Computed values

Measurements on PdLi (Pm-3m) find a volume of 13.19 Å³/atom (diffraction). We ran WC on CsCl-type PdLi (Pm-3m, cubic) and found that its V/N is 12.8 Å³/atom.
When Mg2Hg2ZnS5 (R3m, rhombohedral) (constrained to the Cd2Hg2ZnS5 lattice) is calculated with PBEsol (remark: without LO-TO splitting), the highest phonon wavenumber at q = 0 (without LO–TO splitting) is 368 cm⁻¹.
When RbCsZn2As2 (P-3m1, trigonal) is calculated with HSE06, the V/N is 30.1 Å³/atom.
When InAl2P3 (Imm2, orthorhombic) is calculated with r2SCAN (remark: without LO-TO splitting), the highest phonon wavenumber at q = 0 (without LO–TO splitting) is 443 cm⁻¹.
We ran r2SCAN on MgB2C2 (Pnnm, orthorhombic) (at p = 20 GPa) and found that its V/N is 8.1 Å³/atom.
When NiSi (Pmmn, orthorhombic) (constrained to the NiAl lattice) is calculated with WC, the mean density of states in a window of roughly ±0.2 eV centred on EF is 0.282 states/eV per atom and the average vF is 4.403 10⁵ m/s.
We ran r²SCAN+rVV10 on CaIrMnSi2 (I-4m2, tetragonal) and found that its V/N is 16.4 Å³/atom.
We ran PBEsol on Cu4Zn2Si2Se5S3 (P1, triclinic) and found that its V/N is 19.5 Å³/atom.
When Na2LiRhH6 (P-3m1, trigonal) is calculated with AM05, the elastic tensor component C13 is -2.34 GPa, the elastic tensor component C33 is 63.41 GPa, the elastic tensor component C44 is 6.32 GPa, the Hill-averaged Poisson ratio is 0.203, the longitudinal acoustic velocity (polycrystalline average) is 4.054 km/s and the polycrystalline shear wave velocity is 2.474 km/s.
When Cu4AlGaS6 (Cm, monoclinic) is calculated with r²SCAN+D4, the mean density of states in a window of roughly ±0.4 eV centred on EF is 0.502 states/eV per atom.
We ran MS2 on Zr2TiAu (P4/mmm, tetragonal) (-1.6% isotropic strain within the (100) plane) and found that its mean density of states in a window of roughly ±0.2 eV centred on EF is 0.877 states/eV per atom and its average vF is 2.629 10⁵ m/s.
We ran r2SCAN on HfTiCN (Pmn21) and found that its V/N is 11.5 Å³/atom.
We ran HSE06 on VRe (Pm-3m) and found that its enthalpy of formation is -0.54 eV per atom.
We ran PET-MAD-S 1.6 (machine-learned potential) on Cu7Te (Fm-3m, cubic) and found that its enthalpy of formation is 0.18 eV per atom.
When V4C2SSe (P-6m2) is calculated with LDA, the mean density of states in a window of roughly ±0.2 eV centred on EF is 0.641 states/eV per atom.
When Cd2HfSnO6 (R3, rhombohedral) (-3% isotropic strain within the (0001) plane) is calculated with r2SCAN, the unit cell dimension a is 5.369 Å, the unit-cell edge length c is 14.71 Å, the D_calc is 8.384 g/cm3, the mean nearest-neighbour distance is 2.059 Å, the minimum first-shell coordination distance d_min of Cd is 2.178 Å and the distance from cadmium to the furthest atom in its first coordination sphere is 2.186 Å.
When GaAlB2Sb4 (Pmm2, orthorhombic) (+1% isotropic strain within the (001) plane) is calculated with HSE06, the calculated smallest direct gap is 0.509 eV, the strain energy Es is 2.098 meV/atom and the mean biaxial stress (tension positive) is 1.361 GPa.
We ran HSE06 on La3YO (Pm-3m, cubic) and found that its Hill-averaged Poisson ratio is 0.277, its longitudinal acoustic velocity (polycrystalline average) is 3.815 km/s, its polycrystalline shear wave velocity is 2.120 km/s and its Debye temperature from elastic constants is 231.4 K.
When TaNbPt2Pd8 (C2/m, monoclinic) is calculated with r2SCAN, the calculated band gap Eg is 0.00 eV.
We ran PBEsol+DMFT on CoNiZn2 (I4/mmm, tetragonal) and found that its highest long-lived on-site d-electron moment in the paramagnetic (PM) phase is 0.293 Bohr magnetons, its largest instantaneous d-shell moment m_inst is 1.352 Bohr magnetons and its quasiparticle mass renormalization is 1.661.
We ran r2SCAN on K3AlP2 (Ibam, orthorhombic) (+1.6% isotropic strain within the (001) plane) and found that its unit cell dimension a is 7.800 Å, its b-axis length is 14.33 Å, its unit-cell edge length c is 6.360 Å, its D_calc is 1.926 g/cm3, its mean nearest-neighbour distance is 2.816 Å and its minimum first-shell coordination distance d_min of K is 3.180 Å.
We ran DD-r²SCANH on CsSrIrH6 (F-43m) and found that its calculated smallest direct gap is 5.606 eV.
We ran PET-OMat-S (machine-learned potential) on Ge2Pb5C (Pmm2, orthorhombic) and found that its lowest optical-branch frequency at the BZ center (negative for an imaginary mode) is -25.60 cm⁻¹.
When PdAg2 (P-3m1, trigonal) is calculated with r2SCAN (remark: without LO-TO splitting), the highest phonon wavenumber at q = 0 (without LO–TO splitting) is 177 cm⁻¹.